{"formula": "WC-type MoN", "sg": "P6̄m2, no. 187", "xc": "MACE-MPA-0 (machine-learned potential)", "remark": "without LO-TO splitting", "highest-frequency Γ mode without LO–TO splitting [cm-1]": 520}
{"formula": "L12 Ni₃Ge", "xc": "PBEsol", "remark": "without LO-TO splitting", "highest-frequency Γ mode without LO–TO splitting [cm-1]": 297}
{"formula": "Ni2 S1 Sc2 Sn1", "sg": "R3m, no. 160", "xc": "PET-OMat-S (machine-learned potential)", "remark": "without LO-TO splitting", "highest-frequency Γ mode without LO–TO splitting [cm-1]": 263}
{"formula": "AlBN2", "sg": "P3m1", "case": "-1.2% biaxial strain in the (0001) plane", "xc": "PBE", "remark": "without LO-TO splitting", "highest-frequency Γ mode without LO–TO splitting [cm-1]": 1006}
{"formula": "fluorite-type PtAl₂", "xc": "EAM (force field)", "remark": "without LO-TO splitting", "highest-frequency Γ mode without LO–TO splitting [cm-1]": 245}
{"formula": "Ca1 O1", "case": "at p = 6 GPa", "xc": "TPSS", "remark": "without LO-TO splitting", "highest-frequency Γ mode without LO–TO splitting [cm-1]": 313, "observed": "Ca1 O1 (Fm-3m) at ambient pressure: highest zone-centre phonon = 311 cm⁻¹"}
{"formula": "B2 CoAl", "xc": "AM05", "remark": "without LO-TO splitting", "highest-frequency Γ mode without LO–TO splitting [cm-1]": 346}
{"formula": "Cd3 Pt3 Zn2", "sg": "Pmm2, no. 25", "xc": "PET-OMAD-S (machine-learned potential)", "remark": "without LO-TO splitting", "highest-frequency Γ mode without LO–TO splitting [cm-1]": 203}